DFT results

According to PBE+D3, an ordered CdS0.5Se0.5(110) slab in P4/mmm (11.0 Å thick) (remark: doubtful: it includes the strain energy of another functional's geometry) has a surface energy of 0.6 J/m2.
According to PBE, the (11-20) surface of NiAs-type CrTe in P63/mmc (6.1 Å film) has a net moment of 2.0 μB/atom.
According to r²SCAN, an ordered Mg0.5Zn0.5O(11-20) slab in R-3m (4.5 Å thick) has a mean distance to the nearest neighbour of 2.045 Å, a distance between the film's outermost nuclei of 2.912 Å and a shortest distance between two atoms of 2.004 Å.
At the SevenNet-0 (machine-learned potential) level, TiNbSi4 in F222 shows a volume of 15 Å³/atom.
At the PBEsol level, ordered In0.4Ga0.2Al0.4As in Cm shows a lattice constant a of 7.144 Å, a lattice constant b of 4.126 Å and a lattice constant c of 17.03 Å.
According to LDA, an ultrathin sheet of ordered TiNCl0.5Br0.5 in R3m (number of layers: 1) has an energy of formation of -2.0 eV/atom.
At the PBEsol level, neutral hydrogen in an interstitial position in ordered Hf0.5Ti0.5N in P-6m2 (36-atom simulation cell, with respect to the elemental phases) shows a defect formation energy of 0.7 eV.
According to PBE, the (100) surface of Zr3Ti2N5 in C2/m (3.5 Å film) has a mean distance to the nearest neighbour of 2.050 Å, a distance between the film's outermost nuclei of 2.912 Å and a shortest distance between two atoms of 1.950 Å.
According to r²SCAN, the (110) surface of ScAlN2 in P4/mmm (4.3 Å film) (remark: doubtful: it includes the strain energy of another functional's geometry) has a surface energy of 1.2 J/m2.
At the PBE level, a Rb2NiF6(110) slab in Fm-3m (11.9 Å thick) shows an ionization energy of 7.8 eV.
According to LDA, δ′-NbN in P63/mmc has a density of states within about 0.2 eV of the Fermi level of 0.321 states/eV per atom and a mean Fermi velocity of 4.085 10⁵ m/s.
According to PBEsol, indium-site cadmium in ordered In0.25Ga0.25Al0.5Sb in P1 (substitution level 1/4) has a lattice constant a of 4.382 Å, a lattice constant b of 7.628 Å, a lattice constant c of 7.667 Å, a mean distance from the doped site to its 4 nearest neighbours of 2.759 Å and a change in volume per atom of -0.401 %.
At the PBE level, SnSi5 in Imm2 shows a hole mass (harmonic mean over directions) of 0.192 m_e.
At the PBEsol level, neutral interstitial oxygen in B3 ZnO (oxygen-rich, 32 atoms/cell) shows a defect formation energy of 1.8 eV.
According to PBE, the (110) surface of B2 CoFe in Pm-3m (10.0 Å film) has a density of states within about 0.2 eV of the Fermi level of 0.656 states/eV per atom, a spin polarisation near the Fermi level of -45.03 % and a largest spin moment on one atom of 2.891 μB.
According to PBE, a Cu3Zn2(001) slab in Immm (20.0 Å thick) has a surface energy of 1.4 J/m2.
At the HSE06@PBE level, Sr2ZnTeO6 in Fm-3m shows a computed band gap of 3.1 eV. Experimentally, Sr2ZnTeO6 (C2/m) has a band gap of 4.14 eV (powder, 298 K, diffuse reflectance).
According to PBE, an epsilon-FeSi(001) slab in P213 (4.4 Å thick) (remark: doubtful) has a mean distance to the nearest neighbour of 2.257 Å, a distance between the film's outermost nuclei of 2.862 Å and a shortest distance between two atoms of 2.257 Å.
According to PBEsol, an ultrathin sheet of ordered In0.5Ga0.5Se in R3m (2 monolayers) (remark: doubtful) has an electron affinity of 4.8 eV.
At the PBEsol level, Mo3NiB3 in Cmcm shows a density of states within about 0.4 eV of the Fermi level of 0.386 states/eV per atom.
At the HSE06@PBE level, Ta2O5 in Pmmn shows a computed smallest direct gap of 4.543 eV. In experiments on Ta2O5 (Amm2), the band gap is 4.0 eV (powder, diffuse reflectance).
At the HSE06 level, an ultrathin sheet of ordered W0.5Mo0.5S1.5Se0.5 in Pm (number of layers: 1) (remark: doubtful) shows an ionization energy of 6.2 eV.
According to PBEsol, a CdGeO3(11-20) slab in R-3c (7.9 Å thick) has an electron affinity of 5.6 eV.
At the LDA level, an ultrathin sheet of ordered In0.5Ga0.5S0.5Se0.5 in R3m (4 monolayers) (remark: doubtful) shows an ionization energy of 6.3 eV.
At the PBE level, orthorhombic ZnSiN2 in Pna21 (remark: doubtful: it includes the strain energy of another functional's geometry) shows an energy of formation of -0.8 eV/atom.
At the CHGNet 0.3.0+D3(BJ) (machine-learned potential) level, HfGeO4 in Cmmm shows a volume of 11 Å³/atom. Experiment gives HfGeO4 (I41/a) a volume of 10.34 Å³/atom (diffraction).
At the PBEsol level, Fe4HfMnO8 in F-43m (remark: not the ground state) shows a computed band gap of 0.0 eV.
According to r2SCAN+D4, the (101) surface of bct C in I4/mmm (6.5 Å film, hydrogen-capped) has an ionization energy of 3.3 eV.
At the LDA level, germanium-site tin (site 3 of 3) in ordered Si0.5Ge0.5 in Imm2 (substitution level 1/15) shows a computed widest gap near the Fermi level of 0.420 eV and a computed gap between filled and empty levels of 0.420 eV. When Si0.5Ge0.5 (alloy, amorphous) is measured, the optical gap is 1.43 eV (film, hydrogenated a-Si,Ge:H, about 50 at.% Ge, magnetron sputtered, Tauc plot).
At the PBE+D3(BJ) level, an ultrathin sheet of PtS2 in P-3m1 (2 monolayers) shows an ionization energy of 5.5 eV.
At the r²SCAN level, a M'-LuTaO4(010) slab in P2/c (10.8 Å thick) shows an electron affinity of 3.5 eV.
According to PBE, the (100) surface of Sr2MgB2O6 in C2/m (4.0 Å film) has an ionization energy of 4.1 eV.